{"formula": "YbNiIn2", "sg": "Cmcm, #63", "observed": "volume = 21.08 Å³/atom (diffraction)", "xc": "MACE-MPA-0 (machine-learned potential)", "volume [Å^3/atom]": 21.6}
{"formula": "Ti3MnFe2", "sg": "P4/mmm, #123", "xc": "TM", "remark": "doubtful", "net spin moment [Bohr magnetons per atom]": 0.06}
{"formula": "MgCuGaTe3", "sg": "Cm, #8", "xc": "B1WC", "calculated direct gap Eg,dir [eV]": 1.271}
{"formula": "Ti2Ta2Nb2C3", "sg": "C2/m", "case": "+0.75% biaxial strain in the (001) plane", "xc": "rev-vdW-DF2", "volume [Å^3/atom]": 13.8}
{"formula": "MoO3-II", "sg": "P21/m, #11", "case": "-1.5% biaxial strain parallel to (001), zero out-of-plane strain", "observed": "unstrained MoO3 (α, orthorhombic, Pnma): optical gap = 3.1 eV (powder, 298 K, approximate, UV-Vis diffuse reflectance)", "xc": "DFT (LDA)", "calculated Eg [eV]": 1.66}
{"formula": "BaNiCu2", "sg": "R3m, #160", "case": "+2% isotropic strain within the (0001) plane", "xc": "DFT-r2SCAN", "a [Å]": 4.285, "c-axis length [Å]": 15.99, "density ρ [g/cc]": 6.329, "mean NN distance [Å]": 2.582, "d_min(Ba–first shell) [Å]": 2.874, "maximum first-shell Ba–neighbour separation r_max [Å]": 2.939}
{"formula": "BS", "sg": "P63mc", "xc": "BEEF-vdW", "density of states within about 0.2 eV of the Fermi energy [states/eV per atom]": 0.337, "relative energy vs. the R-3m polymorph [meV/atom]": 955.6}
{"formula": "Cu2SiS4", "sg": "I-42m, #121", "xc": "DFT-r2SCAN", "volume [Å^3/atom]": 18.9}